Simulation summary

We ran r2SCAN on Pt₆FeIr (space group No. 164) and found that its mean atomic volume is 15 Å3/atom.
We ran PBEsol on LiTiRhPb (space group No. 216) and found that its mean atomic volume is 16 Å3/atom.
When Pb₄BeS₄Te (space group No. 87) is calculated with r2SCAN, the mean atomic volume is 25 Å3/atom.
We ran rMS-RPBEl on Fe2TeSeS2 (space group Pm) (at 12 GPa) and found that its mean atomic volume is 15 Å3/atom.
We ran r2SCAN on Sn₃As₂Se₃Te₃ (space group No. 12) and found that its mean atomic volume is 28 Å3/atom.
We ran GAM on Bi2TeO6 (space group Cmce) (-3% biaxial strain in the (100) plane) and found that its mean atomic volume is 14 Å3/atom.
We ran r2SCAN on Ir₈Ga (space group No. 139) and found that its mean atomic volume is 14 Å3/atom.
When Be₂Ge (space group No. 225) is calculated with r2SCAN, the mean atomic volume is 13 Å3/atom.
We ran PET-OMat-S (machine-learned potential) on Sr₂CuNi₃P₄ (space group No. 115) and found that its mean atomic volume is 16 Å3/atom.
We ran Stillinger-Weber (force field) on Cd₂HgZnS₄ (space group No. 6) (+3% (001) biaxial strain) and found that its mean atomic volume is 24 Å3/atom.
We ran r2SCAN+SOC on TcPt₃O₆ (space group No. 65) (-1.5% (010) biaxial strain) and found that its mean atomic volume is 11 Å3/atom.
We ran r2SCAN+D3(BJ) on VNbO₅ (space group No. 129) (-0.75% uniaxial strain parallel to [100]) and found that its mean atomic volume is 13 Å3/atom.
When BeZnSe₂ (space group No. 8) is calculated with PET-OMat-S (machine-learned potential), the mean atomic volume is 20 Å3/atom.
When Ag (silver) (space group No. 229) (+1.2% uniaxial strain parallel to [001]) is calculated with r2SCAN, the mean atomic volume is 17 Å3/atom. Experimentally, unstrained Ag (Fm-3m) has a volume of 16.87 Å³/atom (diffraction).
When TiCo₆Al₆ (space group No. 71) (+2% (001) biaxial strain) is calculated with PBEsol, the mean atomic volume is 13 Å3/atom.
When Cs₂I₃BrF₂ (space group No. 107) is calculated with N12, the mean atomic volume is 39 Å3/atom.
When InGaAl₂P₂SbAs (space group No. 8) (-2% (010) biaxial strain) is calculated with PBEsol, the mean atomic volume is 24 Å3/atom.
We ran r2SCAN on Hg₂ZnS₃ (space group No. 164) and found that its mean atomic volume is 19 Å3/atom.
We ran MACE-MPA-0+D3(BJ) (machine-learned potential) on Ag₃AsO₃ (space group No. 161) (-0.75% (0001) biaxial strain) and found that its mean atomic volume is 14 Å3/atom.
We ran LDA on LaMnTiPb₂ (space group No. 119) (remark: not the ground state; doubtful) and found that its mean atomic volume is 23 Å3/atom.
When HgAlInS₂Te₂ (space group No. 5) is calculated with PBEsol+D3(BJ), the mean atomic volume is 27 Å3/atom.
We ran rev-vdW-DF2 on TaMo₂PtSe₈ (space group No. 10) and found that its mean atomic volume is 21 Å3/atom.
When SrNiPdGaSi (space group Pma2) is calculated with MACE-MPA-0 (machine-learned potential), the mean atomic volume is 18 Å3/atom.
We ran HSE06 on Ca2CdPBi (space group Cmc21) and found that its mean atomic volume is 27 Å3/atom.
When CaZrN₂ (space group No. 74) is calculated with r2SCAN, the mean atomic volume is 13 Å3/atom.
We ran PBEsol on CrRu3Al2 (space group Cmmm) and found that its mean atomic volume is 13 Å3/atom.
We ran MACE-MPA-0 (machine-learned potential) on Ti₄AlN₃ (space group No. 194) (-1.2% (0001) biaxial strain) and found that its mean atomic volume is 11 Å3/atom. Experimentally, unstrained Ti4AlN3 (P63/mmc) has a volume of 11.33 Å³/atom (diffraction).
We ran r2SCAN on Mo2Cu3Ni3 (space group P-6m2) and found that its mean atomic volume is 12 Å3/atom.
When A15 trimolybdenum silicide (-3% uniaxial strain parallel to [001]) is calculated with PBEsol, the mean atomic volume is 14 Å3/atom. In experiments on unstrained Mo3Si (Pm-3n), the volume is 14.64 Å³/atom (diffraction).
When tetragonal indium monotelluride is calculated with HSE06, the mean atomic volume is 33 Å3/atom. Experiment gives InTe (Fm-3m) a volume of 29.22 Å³/atom (diffraction).
We ran vdW-DF-cx on Cu₂Ag (space group No. 139) and found that its mean atomic volume is 13 Å3/atom.
When Na₂Co₂TeO₆ (space group No. 12) is calculated with r2SCAN (remark: doubtful: the cells may differ in a second way, such as a distortion that only some of them made, so their differences needn't come from the stated change), the mean atomic volume is 12 Å3/atom.